First-principles data

HSE06@PBE predicts that W$_{3}$MoS$_{7}$Se (P3m1) has a theoretical direct band gap of 2.001 eV.

PET-OMat-S (machine-learned potential) predicts that CoNi$_{3}$GeSi$_{3}$ (Pm) has a Voigt–Reuss–Hill shear modulus of 66.31 GPa, an isotropic Young's modulus in the Voigt–Reuss–Hill (VRH) scheme of 175.2 GPa, a VRH Poisson's ratio of 0.321, a v$_{L}$ (polycrystal) of 6.197 km s⁻¹, a transverse acoustic velocity v$_{T}$ in polycrystalline form of 3.179 km s⁻¹ and a θ$_{D}$ from elastic constants of 458.0 K.

GLLB-SC predicts that orthorhombic SiSe$_{2}$ (Ibam) (+1.5% biaxial strain in the (100) plane) has a hole effective mass (harmonic mean over directions) of 1.384 m0.

SCAN gives CoPdNi$_{2}$Si$_{8}$ (Cm) (at 6 GPa) a density of states within about 0.4 eV of the Fermi energy of 0.168 states/eV per atom.

DFT (PBE) predicts that rock-salt TaC (Fm-3m) (remark: without LO-TO splitting) has a highest phonon wavenumber at q = 0 (without LO–TO splitting) of 549 cm⁻¹.

GFN1-xTB (tight binding) gives In$_{2}$Ga$_{3}$P$_{5}$ (R3m) (at 4 GPa) a V/N of 22.5 A^3/atom.

r2SCAN meta-GGA predicts that SiGe7 (P-43m) has a lowest zone-center optical phonon frequency (negative if imaginary) of 82.41 cm⁻¹.

DFT (PBEsol) predicts that NbRhCo$_{2}$ (P4/mmm) (remark: without LO-TO splitting) has a highest phonon wavenumber at q = 0 (without LO–TO splitting) of 252 cm⁻¹.

PET-OMAD-S+D3(BJ) (machine-learned potential) predicts that CuPt-ordered GaAlAs$_{2}$ has a V/N of 22.1 A^3/atom.

DFT (PBE) predicts that PdFePtNi (Pmmm) has a V/N of 13.6 A^3/atom.

When Si2N2O (Cmc21) is measured, the volume is 11.76 Å³/atom (diffraction). MACE-MPA-0 (machine-learned potential) predicts that sinoite (Si$_{2}$N$_{2}$O) has a V/N of 12.2 A^3/atom.

vdW-DF-C09 gives Mo$_{4}$SeTe$_{7}$ (Pm) (-2.4% biaxial strain in the (001) plane) (remark: doubtful) a hole effective mass (harmonic mean over directions) of 0.841 m0.

r2SCAN+D3(BJ) predicts that AlB$_{5}$N$_{5}$P (P3m1) has a theoretical energy band gap of 0.00 eV.

In the lab, LaLuO3 (perovskite, Pnma) shows a static permittivity of 22 (single crystal). DFT (PBEsol) predicts that LaLuO$_{3}$ (P3m1) has an ε$_{s}$ of 21.1.

HSEsol gives HfPtSe$_{4}$ (C2/m) (-2% biaxial strain in the (100) plane) a theoretical direct band gap of 1.031 eV.

When Cu2MnSnS4 (I-42m) is measured, the ordered moment is 4.28 μB (single crystal, for Mn, 2 K, single-crystal neutron diffraction). DFT-LDA gives stannite Cu$_{2}$MnSnS$_{4}$ (I$\bar{4}$2m) a density of states within about 0.2 eV of the Fermi energy of 0.174 states/eV per atom, a degree of spin polarisation around E$_{F}$ of 20.93 % and a largest local spin magnetic moment μ$_{spin}$ of 3.808 μ_B.

DFT (PBE) predicts that Ge$_{3}$Si$_{5}$C$_{4}$ (Pm) (+0.8% biaxial strain in the (100) plane) has a V/N of 13.9 A^3/atom.

PBE+D3(BJ) predicts that Mo$_{2}$S$_{2}$SeTe (P3m1) (-1.2% biaxial strain in the (0001) plane) has a lattice strain Δd/d$_{0}$ of the (0001) planes of 0.459 %.

TPSS gives CoPt$_{4}$Ni$_{3}$Si$_{8}$ (Pm) (remark: doubtful: it includes the strain energy of another functional's geometry) a formation energy from the elements of -0.57 eV per atom.

SevenNet-l3i5 (machine-learned potential) predicts that Sr$_{2}$ScNbO$_{6}$ (P4/mmm) has an incompressibility of 146 GPa.

rev-vdW-DF2 gives Ge$_{2}$SbGaTe$_{5}$ (P3m1) (-1.2% biaxial strain in the (0001) plane) (remark: doubtful: the k-mesh, or the interpolation on it, may be too coarse) a density of states within about 0.2 eV of the Fermi energy of 0.327 states/eV per atom.

PET-OMat-S (machine-learned potential) predicts that Al$_{2}$B$_{3}$P$_{5}$ (R3m) has a V/N of 15.1 A^3/atom.

rVV10 gives a two-dimensional (2D) nanosheet of CrPS$_{4}$ (+1% biaxial strain in its plane) an electron affinity of 5.14 eV.

DFT (PBE) gives FeCo$_{9}$ (Amm2) (-3% uniaxial strain along [010]) a net magnetic moment μ of 1.70 μB/atom.

In experiments on Nb2O5 (phase not stated), the band gap is 3.4 eV (n-type). HSE06@PBE predicts that Nb$_{2}$O$_{5}$ (Cmmm) has a theoretical energy band gap of 3.41 eV.

DFT (PBEsol) gives BaNi$_{2}$GeAs (C2/m) (+2% uniaxial strain along [010]) a maximum first-shell bond length around barium of 3.749 Å and an avg. transverse strain ε$_{T}$ of -0.606 %.

DFT-LDA predicts that La$_{2}$GaAlO$_{6}$ (C2/m) (+0.5% biaxial strain in the (001) plane) has an energy difference ΔE with respect to the unstrained lattice of 0.602 meV per atom and an average in-plane stress (tensile positive) of 2.026 GPa.

HSE06@PBE predicts that Sn$_{3}$GeO$_{8}$ (I$\bar{4}$2m) (on the lattice of Zr3GeO8) has a theoretical direct band gap of 2.320 eV.

DFT (PBEsol) gives SnSi$_{3}$Ge$_{4}$ (P$\bar{4}$3m) (-1.5% biaxial strain in the (111) plane) a cell length a of 5.644 Å, a density of 4.560 g cm⁻³, an average distance from each atom to its closest neighbor of 2.421 Å, a minimum first-shell coordination distance d$_{min}$ of Ge of 2.401 Å and a maximum first-shell bond length around germanium of 2.566 Å.

r2SCAN meta-GGA predicts that YAlO$_{3}$ (R$\bar{3}$c) (on the lattice of LaAlO3) has a theoretical energy band gap of 5.63 eV.

PET-MAD-S 1.6 (machine-learned potential) predicts that AuGe$_{2}$ (Fm$\bar{3}$m) has an incompressibility of 98 GPa.

DFT-LDA gives a sheet of AlSe (on the lattice of GaSe) a hole effective mass (harmonic mean over directions) of 2.425 m0.